{"formula": "rutile GeO2", "sg": "P42/mnm", "case": "+1% biaxial strain in the (001) plane, other dimensions held", "measured": "unstrained GeO2 (rutile, P42/mnm): band gap 4.68 eV (10 K, optical absorption)", "xc": "PBE0", "calculated band gap [eV]": 4.11}
{"formula": "LaAu2B2", "sg": "I4/mmm", "xc": "optB88-vdW", "energy of formation [eV/atom]": -0.13}